{"formula": "Au1 Ba2 Cu1", "sg": "Amm2", "xc": "DFT-PBE", "volume [Å³/atom]": 34}
{"formula": "As2 Ba1 Ir2", "sg": "I4/mmm", "xc": "DFT-r2SCAN", "volume [Å³/atom]": 22}
{"formula": "CoZnGe", "sg": "P4/nmm", "xc": "DFT-r2SCAN", "volume [Å³/atom]": 14}
{"formula": "Fe1 Nb1 P1", "sg": "Pnma", "xc": "DFT-r2SCAN", "volume [Å³/atom]": 13}
{"formula": "Hf1 Te2", "sg": "P63mc", "xc": "optB88-vdW", "volume [Å³/atom]": 32}
{"formula": "In1 N1", "sg": "F-43m", "xc": "r2SCAN+rVV10", "volume [Å³/atom]": 15, "measured": "In1 N1 (P63mc): volume 15.39 Å³/atom (diffraction)"}
{"formula": "Ge4 O14 Pb3 Sn1 Zn1", "sg": "C2", "xc": "DFT-r2SCAN", "volume [Å³/atom]": 14}
{"formula": "SiS2", "sg": "I212121", "xc": "DFT-r2SCAN", "volume [Å³/atom]": 22, "measured": "SiS2 (I-42d): volume 21.34 Å³/atom (diffraction)"}